Simulation summary

When unstrained GaN (F-43m) is measured, the highest zone-centre phonon is 552 cm⁻¹. When zinc-blende GaN (F-43m) (+2.4% uniaxial strain along [001]) is calculated with revPBE+D3 (remark: without LO-TO splitting), the highest optical phonon frequency at Γ is 576 cm-1. We ran PBE+D3(BJ) on SrZrO2I2 (P4mm) and found that its calculated Eg is 1.14 eV.